LAK run on Sc3AlC [Pm-3m, no. 221], in the unit cell of Ti3AlC (remark: doubtful) finished: average DOS within approximately ±0.2 eV of the Fermi level = 0.114 states/eV per atom
DFT (PBE) run on Ga2BP3 [P3m1, no. 156] finished: V/N = 18.1 Å³ per atom
SevenNet-0 (machine-learned potential) run on rock-salt NbC [Fm-3m, no. 225] finished: V/N = 11.4 Å³ per atom; vs expt.: volume = 11.16 Å³/atom (diffraction)
r2SCAN meta-GGA run on PtAgCu2 [I-4m2] finished: C13 = 148.1 GPa, C33 = 207.9 GPa, C44 = 54.69 GPa, directionally averaged bare plasma frequency = 6.775 eV, unscreened plasma energy in the basal plane = 6.794 eV, unscreened plasma frequency along c = 6.738 eV